Simulation summary

DFT (PBEsol) run on BFe3 in I-42m (remark: without LO-TO splitting) finished: ω_max(Γ) = 588 cm⁻¹
MACE-MPA-0+D3(BJ) (machine-learned potential) run on Ag2Ba2O2Se in Immm (remark: without LO-TO splitting) finished: ω_max(Γ) = 285 cm⁻¹
MEAM (force field) run on Co4Ni3 in I4/mmm (remark: without LO-TO splitting) finished: ω_max(Γ) = 302 cm⁻¹
DFT (PBEsol) run on double perovskite Ba2CdO6W in Fm-3m, at 3 GPa (remark: without LO-TO splitting) finished: ω_max(Γ) = 860 cm⁻¹; vs expt.: Ba2CdO6W (Fm-3m) at ambient pressure: highest zone-centre phonon 845 cm⁻¹ (powder, Raman)
EAM (force field) run on Ag2Al3Cu3Ni2 in Cm (remark: without LO-TO splitting) finished: ω_max(Γ) = 287 cm⁻¹
rVV10 run on C14H20AgF12N2O2 in P2/c (remark: without LO-TO splitting) finished: ω_max(Γ) = 3373 cm⁻¹
EAM (force field) run on FeNi4Pd in C2/m (remark: without LO-TO splitting) finished: ω_max(Γ) = 288 cm⁻¹
PET-OMat-S (machine-learned potential) run on AlCu2W in P4/mmm (remark: without LO-TO splitting) finished: ω_max(Γ) = 292 cm⁻¹
DFT (PBEsol) run on VNi2Zn3 in P4/mmm (remark: without LO-TO splitting) finished: ω_max(Γ) = 273 cm⁻¹
PET-OMat-S (machine-learned potential) run on SrWF6 in Fm-3m (remark: without LO-TO splitting) finished: ω_max(Γ) = 592 cm⁻¹
SevenNet-0 (machine-learned potential) run on Ti3Ni3PtSb4 in Cm (remark: without LO-TO splitting) finished: ω_max(Γ) = 245 cm⁻¹
rVV10 run on tetragonal CHN (remark: without LO-TO splitting) finished: ω_max(Γ) = 3110 cm⁻¹